{"compound": "AlInAs2", "space_group": "P-3m1", "system": "at 2 GPa", "method": "rVV10", "cell length a [Å]": 3.977, "cell length c [Å]": 14.71, "volumetric mass density [g/cm^3]": 4.807, "average distance from each atom to its closest neighbor [Å]": 2.596, "shortest Al nearest-neighbour distance [Å]": 2.415, "maximum distance from Al to its first-shell neighbors [Å]": 2.415}
{"compound": "FeCoTe2", "space_group": "Imm2, orthorhombic", "method": "GGA-PBEsol", "cell length a [Å]": 3.933, "b-axis length [Å]": 10.20, "cell length c [Å]": 6.819, "volumetric mass density [g/cm^3]": 8.979, "average distance from each atom to its closest neighbor [Å]": 2.527, "shortest Te nearest-neighbour distance [Å]": 2.560}
{"compound": "CoPtNi2Si4", "space_group": "Pm, monoclinic", "system": "+2% biaxial strain in the (001) plane", "method": "r²SCAN", "cell length a [Å]": 5.290, "b-axis length [Å]": 3.451, "cell length c [Å]": 5.636, "volumetric mass density [g/cm^3]": 7.807, "average distance from each atom to its closest neighbor [Å]": 2.293, "shortest Si nearest-neighbour distance [Å]": 2.230}
{"compound": "Sc2InAl3Mg3O12", "space_group": "Cm, monoclinic", "method": "r²SCAN", "cell length a [Å]": 5.639, "b-axis length [Å]": 9.768, "cell length c [Å]": 8.522, "volumetric mass density [g/cm^3]": 3.994, "average distance from each atom to its closest neighbor [Å]": 1.930, "lattice angle β of the conventional cell [°]": 102.7}
{"compound": "Fe2Co5Ni", "space_group": "P4/mmm, tetragonal", "system": "+1% uniaxial strain along [001]", "method": "GGA-PBEsol", "cell length a [Å]": 2.437, "cell length c [Å]": 14.28, "volumetric mass density [g/cm^3]": 9.109, "average distance from each atom to its closest neighbor [Å]": 2.437, "shortest Ni nearest-neighbour distance [Å]": 2.437, "maximum distance from Ni to its first-shell neighbors [Å]": 2.461}
{"compound": "Cs6OCl4", "space_group": "R-3c", "system": "-2% biaxial strain in the (0001) plane", "method": "GGA-PBE", "cell length a [Å]": 13.31, "cell length c [Å]": 17.14, "volumetric mass density [g/cm^3]": 3.620, "average distance from each atom to its closest neighbor [Å]": 3.110, "shortest Cl nearest-neighbour distance [Å]": 3.483, "maximum distance from Cl to its first-shell neighbors [Å]": 3.852, "experimental value": "unstrained Cs6OCl4 (R-3c): a = 13.247, c = 16.58 Å (diffraction)"}
{"compound": "Ti3Co3Ge2Si", "space_group": "P-6, hexagonal", "system": "-1% biaxial strain in the (0001) plane", "method": "GGA-PBEsol", "cell length a [Å]": 5.974, "cell length c [Å]": 3.761, "volumetric mass density [g/cm^3]": 7.053, "average distance from each atom to its closest neighbor [Å]": 2.387, "shortest Si nearest-neighbour distance [Å]": 2.272, "maximum distance from Si to its first-shell neighbors [Å]": 2.557}
{"compound": "Ag2CuSn", "space_group": "Pmn21, orthorhombic", "system": "at 5 GPa", "method": "GGA-PBEsol", "cell length a [Å]": 4.561, "b-axis length [Å]": 4.920, "cell length c [Å]": 5.740, "volumetric mass density [g/cm^3]": 10.26, "average distance from each atom to its closest neighbor [Å]": 2.775, "shortest Sn nearest-neighbour distance [Å]": 2.772}
{"compound": "TbMn4Al8", "space_group": "I4/mmm", "method": "GGA-PBE", "cell length a [Å]": 8.842, "cell length c [Å]": 5.032}
{"compound": "TiRh", "space_group": "P-6m2, hexagonal", "method": "GGA-PBEsol", "cell length a [Å]": 2.866, "cell length c [Å]": 4.132, "volumetric mass density [g/cm^3]": 8.518, "average distance from each atom to its closest neighbor [Å]": 2.647, "shortest interatomic distance involving Rh [Å]": 2.647, "experimental value": "TiRh (phase not stated): density 8.31 g/cm³"}
{"compound": "Al2NP", "space_group": "P3m1, trigonal", "system": "-2% biaxial strain in the (11-20) plane", "method": "GGA-PBE", "cell length a [Å]": 3.448, "cell length c [Å]": 5.676, "volumetric mass density [g/cm^3]": 2.763, "average distance from each atom to its closest neighbor [Å]": 2.012, "shortest Al nearest-neighbour distance [Å]": 1.888, "maximum distance from Al to its first-shell neighbors [Å]": 2.074}
{"compound": "CrMoO6", "space_group": "Imma", "system": "at 4.5 GPa", "method": "r²SCAN", "cell length a [Å]": 7.127, "b-axis length [Å]": 7.155, "cell length c [Å]": 8.164, "volumetric mass density [g/cm^3]": 3.892, "average distance from each atom to its closest neighbor [Å]": 1.723, "average of the 5 shortest interatomic distances from the Cr site [Å]": 1.760}
{"compound": "SnSi4", "space_group": "R3m, rhombohedral", "system": "+1.2% biaxial strain in the (0001) plane", "method": "GGA-PBEsol", "cell length a [Å]": 4.040, "cell length c [Å]": 48.88, "volumetric mass density [g/cm^3]": 3.332, "average distance from each atom to its closest neighbor [Å]": 2.401, "shortest Sn nearest-neighbour distance [Å]": 2.526, "maximum distance from Sn to its first-shell neighbors [Å]": 2.595}
{"compound": "HfTiN2", "space_group": "P4/mmm, tetragonal", "system": "+3% biaxial strain in the (001) plane", "method": "GGA-PBEsol", "cell length a [Å]": 3.189, "cell length c [Å]": 4.310, "volumetric mass density [g/cm^3]": 9.638, "average distance from each atom to its closest neighbor [Å]": 2.155, "shortest Ti nearest-neighbour distance [Å]": 2.155, "maximum distance from Ti to its first-shell neighbors [Å]": 2.255}
{"compound": "LuNbSe4", "system": "sheet, +1.5% uniaxial strain in its plane, at right angles to a shortest lattice vector", "method": "GGA-PBE", "cell length a [Å]": 3.698, "b-axis length [Å]": 6.732, "average distance from each atom to its closest neighbor [Å]": 2.640, "thickness between the outermost atoms [Å]": 3.191, "shortest Se nearest-neighbour distance [Å]": 2.599, "maximum distance from Se to its first-shell neighbors [Å]": 2.813}
{"compound": "Mg6ZnO7", "space_group": "R-3m", "system": "+2.4% biaxial strain in the (0001) plane", "method": "GGA-PBE", "cell length a [Å]": 3.086, "cell length c [Å]": 51.13, "volumetric mass density [g/cm^3]": 3.818, "average distance from each atom to its closest neighbor [Å]": 2.153, "shortest Mg nearest-neighbour distance [Å]": 2.138, "maximum distance from Mg to its first-shell neighbors [Å]": 2.157}
{"compound": "InGaSe2", "space_group": "R3m, rhombohedral", "system": "at 2 GPa", "method": "r2SCAN+D3(BJ)", "cell length a [Å]": 3.832, "cell length c [Å]": 23.90, "volumetric mass density [g/cm^3]": 5.613, "average distance from each atom to its closest neighbor [Å]": 2.532, "shortest Se nearest-neighbour distance [Å]": 2.473, "maximum distance from Se to its first-shell neighbors [Å]": 2.596}
{"compound": "hexagonal La2O3", "space_group": "P-3m1", "system": "-2% biaxial strain in the (0001) plane", "method": "GGA-PBEsol", "cell length a [Å]": 3.827, "cell length c [Å]": 6.191, "volumetric mass density [g/cm^3]": 6.892, "average distance from each atom to its closest neighbor [Å]": 2.388, "shortest O nearest-neighbour distance [Å]": 2.315, "maximum distance from O to its first-shell neighbors [Å]": 2.683, "experimental value": "unstrained La2O3 (hexagonal La2O3 type, P-3m1): a = 3.93, c = 6.12 Å (X-ray diffraction); unstrained La2O3 (hexagonal, P-3m1): density 6.51 g/cm³ (X-ray)"}
{"compound": "In4S3Se3", "space_group": "P2/m, monoclinic", "system": "-3% biaxial strain in the (001) plane", "method": "r2SCAN+D3(BJ)", "cell length a [Å]": 6.506, "b-axis length [Å]": 3.761, "cell length c [Å]": 9.557, "volumetric mass density [g/cm^3]": 5.629, "average distance from each atom to its closest neighbor [Å]": 2.586, "shortest In nearest-neighbour distance [Å]": 2.498}
{"compound": "Nb3Mo3AgAl", "space_group": "Pmm2, orthorhombic", "system": "-1.2% uniaxial strain along [010]", "method": "r²SCAN", "cell length a [Å]": 5.109, "b-axis length [Å]": 5.050, "cell length c [Å]": 5.089, "volumetric mass density [g/cm^3]": 8.871, "average distance from each atom to its closest neighbor [Å]": 2.557, "shortest Mo nearest-neighbour distance [Å]": 2.433}
{"compound": "LiScMn2O4", "space_group": "Pmmm, orthorhombic", "method": "GGA-PBE", "cell length a [Å]": 3.706, "b-axis length [Å]": 3.814, "cell length c [Å]": 5.953, "volumetric mass density [g/cm^3]": 4.456, "average distance from each atom to its closest neighbor [Å]": 2.000}
{"compound": "Sc2AlSb3", "space_group": "P-6m2, hexagonal", "method": "GGA-PBEsol", "cell length a [Å]": 4.132, "cell length c [Å]": 9.881, "volumetric mass density [g/cm^3]": 5.480, "average distance from each atom to its closest neighbor [Å]": 2.884}
{"compound": "CuFeSeTe", "space_group": "Pmm2, orthorhombic", "system": "-0.8% biaxial strain in the (001) plane", "method": "rev-vdW-DF2", "cell length a [Å]": 3.852, "b-axis length [Å]": 3.853, "cell length c [Å]": 5.749, "volumetric mass density [g/cm^3]": 6.343, "average distance from each atom to its closest neighbor [Å]": 2.458, "shortest Se nearest-neighbour distance [Å]": 2.415}
{"compound": "AsVO4", "space_group": "Cmcm, orthorhombic", "method": "GGA-PBE", "cell length a [Å]": 5.501, "b-axis length [Å]": 8.174, "cell length c [Å]": 6.442, "volumetric mass density [g/cm^3]": 4.354, "average distance from each atom to its closest neighbor [Å]": 1.764}